DFT results

InAuHf [P-6m2, hexagonal], Al on the In site (Al_In), 1 out of 12; GGA-PBEsol (remark: doubtful); density of states within about 0.4 eV of the Fermi level 0.475 states/eV per atom
SnGa2Mn2 [P-3m1, trigonal], (0001) surface, 5.0 Å thick; GGA-PBEsol; density of states within about 0.2 eV of the Fermi level 0.750 states/eV per atom; spin polarisation near the Fermi level -58.28 %; largest spin moment on one atom 3.452 μB
ordered Sn0.0625Si0.4375Ge0.5 [Pmm2, orthorhombic], Pb on the Si site (Pb_Si) (site 4 of 5), 1 out of 14; r²SCAN; lattice constant a 4.000 Å; lattice constant b 7.998 Å; lattice constant c 11.32 Å; mean distance from the doped site to its 4 nearest neighbours 2.640 Å; change in volume per atom 2.358 %
Mo2Ta2SSe6I [Cm, monoclinic], far configuration; MS0 (remark: doubtful: it includes the strain energy of another functional's geometry); interaction energy of the pair (negative for attraction) 0.178 eV
BiCa2F [P4/nmm, tetragonal], (001) surface, 8.8 Å thick; r²SCAN+D3(BJ)-ATM+SOC; electron affinity 2.27 eV
Sn2InAu8 [C2/m, monoclinic], (001) surface, 6.4 Å thick; r²SCAN; density of states within about 0.2 eV of the Fermi level 0.380 states/eV per atom
ordered Ba0.5Sr0.25Ca0.25Se [P2/m, monoclinic], neutral native Ba interstitial (Ba_i), pure-element reservoirs, 32-atom supercell; HSE (remark: doubtful: it includes the strain energy of another functional's geometry); defect formation energy 2.98 eV
Rh3Ir3Sc2B4 [P2/m, monoclinic], Pt on the Rh site (Pt_Rh) (site 1 of 3), 1 out of 6; r²SCAN+SOC (remark: doubtful: it includes the strain energy of another functional's geometry); substitution energy 0.21 eV
GaAl2Sb3 [P2], neutral Ga-on-Sb antisite (next to 3 Al and 1 Ga), 24-atom cell; r²SCAN; computed widest gap near the Fermi level 0.581 eV; computed gap between filled and empty levels 0.000 eV
ordered PbS0.5Se0.5 [Pmmm, orthorhombic]; HSE; computed widest gap near the Fermi level 0.777 eV; computed gap between filled and empty levels 0.777 eV; vs experiment: PbS0.5Se0.5 (alloy, Fm-3m): band gap 0.33 eV (300 K)
ilmenite-type SnMgO3 [R-3, rhombohedral]; r²SCAN0; computed band gap 5.77 eV; vs experiment: SnMgO3 (phase not stated): optical gap 3.38 eV (film, direct allowed, spray-deposited from 1:1 Mg:Sn solution, annealed at 500 C, Tauc plot)
Zn2Cd5S6Se [R3m, rhombohedral], neutral native Se interstitial (Se_i), pure-element reservoirs, 42-atom supercell; r²SCAN+D3(BJ); defect formation energy 1.93 eV
AlAuNiZr [P-3m1, trigonal], (10-10) surface, 3.7 Å thick; r²SCAN; surface energy 2.15 J/m2
Pd2Au3Sn2 [C2/m], (010) surface, 7.0 Å film; v2-sregTM (remark: doubtful); density of states within about 0.2 eV of the Fermi level 0.414 states/eV per atom
ordered MgGa0.5Al0.5InO4 [Cm, monoclinic]; r²SCAN; volume 11.2 Å³/atom
Zn6CaGe2 [P4/mmm, tetragonal]; r²SCAN; volume 16.9 Å³/atom